Calculated properties

We ran r2SCAN on Li2Ca [P6222] and found that its net magnetization is 0.00 Bohr magnetons per atom.
We ran r²SCAN+U on Hg2AlCrF5 [Cmmm] and found that its E_f is -2.57 eV per atom.
When Ti5Al2C3 [R-3m] is calculated with r2SCAN, the B_0 is 159 GPa.
In the lab, Ba3MnNb2O9 (P-3m1) shows a volume of 13.93 Å³/atom (diffraction). When Ba3MnNb2O9 [P-3m1] is calculated with PBE, the volume per atom is 14.3 Å^3/atom.
When LaPdSn [Imm2] is calculated with r2SCAN, the calculated E_gap is 0.00 eV.
When Cs5Pb2F9 [R32] is calculated with r2SCAN, the calculated minimum direct band gap is 4.29 eV.
When LiBe2MoO4 [P2/c] is calculated with r²SCAN+U, the density is 4.60 g/cc and the decomposition energy (negative if stable) is 121 meV per atom.
We ran RPBE against the same mixture on LiBO2 [I-42d] (compare: mixture) and found that its RPBE energy relative to the mixture of competing phases is 41 meV per atom.
We ran HSE06 on RbYTe2 [P63/mmc] and found that its calculated E_gap is 2.09 eV.
We ran r2SCAN on Ti2Fe2Co5Al5 [R-3m] and found that its calculated E_gap is 0.00 eV.
When MgNi [Pm-3m] is calculated with r2SCAN, the E_f is -0.09 eV per atom.
We ran r2SCAN on Na3AcO3 [Pm-3m] and found that its density is 4.59 g/cc, its decomposition energy (negative if stable) is 41 meV per atom and its crystal binding energy relative to isolated atoms is 4.32 eV per atom.